Simulation summary

* SiSn [Imm2], (100) surface, 4.2 Å film, hydrogen-capped: GGA-PBEsol electron affinity χ 3.13 eV
* monoclinic BaHgPb [C2/m], Sr(Ba) center, dopant: Sr, 12.5%: DFT-LDA mean density of states in a window of roughly ±0.4 eV centred on E_F 0.350 states/eV per atom
* monoclinic hafnium tritelluride [P21/m], ultrathin sheet, 1-layer-thick film: GGA-PBEsol vacuum work function 4.72 eV
* orthorhombic La2OS2(0 1 0) surface [Pnma], 4.1 Å thick: SevenNet-l3i5 (machine-learned potential) specific surface energy 0.57 J/m²
* tetragonal NbRu3Ta2(1 1 0) surface [P4/mmm], 6.5 Å thick: PW91 (remark: doubtful: it includes the strain energy of another functional's geometry) specific surface energy 2.39 J/m²
* trigonal Ga2SSe [P3m1], ultrathin sheet, layer count 3: PBE+D3(BJ) computed lowest direct bandgap 1.381 eV
* CuAl2-type iron digermanide: GGA-PBEsol (remark: not the ground state) cell length a 5.808 Å, c lattice constant 4.881 Å, crystal density 8.114 g/cm3, average nearest-neighbor distance 2.486 Å, shortest interatomic contact 2.440 Å; vs measured: a = 5.911, c = 4.951 Å (CuAl2 type), density = 7.7 g/cm³ (tetragonal)
* trigonal C2Nb2TaTi [P3m1]: GGA-PBE mean density of states in a window of roughly ±0.4 eV centred on E_F 0.591 states/eV per atom
* tetragonal Cr2Tl(1 0 0) surface [I4/mmm], 6.1 Å thick: vdW-DF-cx (remark: doubtful: it includes the strain energy of another functional's geometry) specific surface energy 1.31 J/m²
* hexagonal GaHfLi(11-20) surface [P-6m2], 8.8 Å thick: GGA-PBEsol mean density of states in a window of roughly ±0.2 eV centred on E_F 1.082 states/eV per atom
* Zr4RuPt3Si4 [Pm], As substituting for Si (site 2 of 4), 1 in 8: MACE-MPA-0 (machine-learned potential) ΔE_sub 0.45 eV
* rhombohedral CdSe3TeZn3 [R3m]: Stillinger-Weber (force field) polycrystalline transverse sound velocity 2.361 km/s, Debye temperature (elastic) 267.0 K
* chalcopyrite zinc germanium phosphide(1 1 0) surface [I-42d], 5.8 Å thick: HSE03 computed energy band gap 0.74 eV; vs measured: bulk ZnGeP2 (I-42d): band gap = 2.0 eV (single crystal, absorption edge and electroreflectance)
* orthorhombic lead iodide [Cmce], ultrathin sheet, layer count 4: HSE06@PBE ionization potential (IP) 6.55 eV
* trigonal AlCTaTi [P-3m1], Ga(Al) center, 1 out of 8: GGA-PBE cell length a 3.081 Å, c lattice constant 13.83 Å, mean distance between the dopant and its 12 nearest neighbours 2.974 Å, change in average atomic volume -0.117 %
* monoclinic Cu2Ni [C2/m]: GGA-PBE mean density of states in a window of roughly ±0.2 eV centred on E_F 0.582 states/eV per atom
* tetragonal GeMoSi [I4mm]: GGA-PBEsol atomic volume 14.1 Å3/atom
* rhombohedral boron oxide [R-3c], ultrathin sheet, 1-layer-thick film: r2SCAN+rVV10 electron affinity χ 1.18 eV
* tetragonal platinum dialuminide(1 0 0) surface [I4/mcm], 15.2 Å thick: r²SCAN specific surface energy 1.51 J/m²
* triclinic Al3As4Ga [P1], neutral v(Ga) center, 32-site supercell, all Δμ = 0 relative to the elemental phases: revTPSS (remark: doubtful: it includes the strain energy of another functional's geometry) ΔE_f 3.70 eV
* orthorhombic MoN4NbZr2 [Pmm2], neutral H(i) center, simulation box of 32 atoms: GGA-PBE mean density of states in a window of roughly ±0.4 eV centred on E_F 0.338 states/eV per atom
* trigonal Co2Pd [P-3m1]: GGA-PBE atomic volume 12.6 Å3/atom
* monoclinic As2GaIn2Sb [Cm]: GGA-PBEsol bulk elastic modulus 54 GPa
* tetragonal N2NbTi(0 0 1) surface [I41/amd], 10.7 Å thick: optB86b-vdW (remark: doubtful: it includes the strain energy of another functional's geometry) specific surface energy 1.60 J/m²
* orthorhombic Ge6NbTa2 [C222]: GGA-PBE formation energy from the elements -0.26 eV per atom
* monoclinic HfO8Ti2V [Pm]: HSE computed E_LUMO − E_HOMO 2.894 eV, highest spin moment of any atom 0.980 μB
* epsilon-FeSi-type nickel monosilicide: WC mean density of states in a window of roughly ±0.2 eV centred on E_F 0.342 states/eV per atom
* triclinic Hf2S3Se4Sn2Te [P1]: PBE0 (remark: doubtful: it includes the strain energy of another functional's geometry) E_mix (ref. HfSnS2Se2 and HfSnTe2Se2, both C2) 3.985 meV atom⁻¹
* monoclinic Ge4PdPt3 [Pm]: SevenNet-l3i5 (machine-learned potential) atomic volume 16.9 Å3/atom
* cubic Ga3Li(1 1 1) surface [Pm-3m], 7.0 Å thick: SCAN (remark: doubtful) mean density of states in a window of roughly ±0.2 eV centred on E_F 0.340 states/eV per atom
* monoclinic PtSe3TeTi [Cm]: PBE+D3(BJ) cell length a 13.40 Å, cell parameter along the b axis 3.624 Å, c lattice constant 6.119 Å, crystal density 7.623 g/cm3, average nearest-neighbor distance 2.512 Å, β angle of the conventional unit cell 117.0 °
* Co3Si [P63/mmc], (0001) surface, 5.9 Å film: optB88-vdW (remark: doubtful: it includes the strain energy of another functional's geometry) specific surface energy 2.28 J/m²